Computed values

We ran DFT-HSE06 on La₄AgO₇ (#12) and found that its calculated least direct gap is 1.50 eV, its density is 6.83 g/cm³ and its energy above competing phases is 53 meV/atom.
We ran DFT-r2SCAN on Cu₂InBSe₄ (#82) and found that its calculated least direct gap is 0.96 eV.
As measured, Cd2GeO4 (Pnma) has a band gap of 3.15 eV (indirect). We ran DFT-HSE06 on cadmium orthogermanate (#62) and found that its calculated least direct gap is 3.06 eV and its calculated band gap with spin-orbit coupling is 3.06 eV.
When RaLaAuS₃ (#63) is calculated with DFT-HSE06, the calculated least direct gap is 2.60 eV.
We ran DFT-HSE06 on AsSe₂ (#12) and found that its calculated least direct gap is 1.20 eV.
Experimentally, Hg2GeSe4 (I-4) has a band gap of 1.17 eV (low-temperature tetragonal) and a band gap of 1.17 eV (powder, UV-vis diffuse reflectance). When Hg2GeSe4 (I-4) is calculated with DFT-HSE06, the calculated least direct gap is 1.24 eV and the calculated band gap with spin-orbit coupling is 1.11 eV.
We ran DFT-HSE06 on Sr₈PtSi₂O₁₄ (#5) and found that its calculated least direct gap is 4.09 eV.
When K3I2Br (P-3m1) is calculated with DFT-HSE06, the calculated least direct gap is 4.94 eV and the calculated band gap with spin-orbit coupling is 4.60 eV.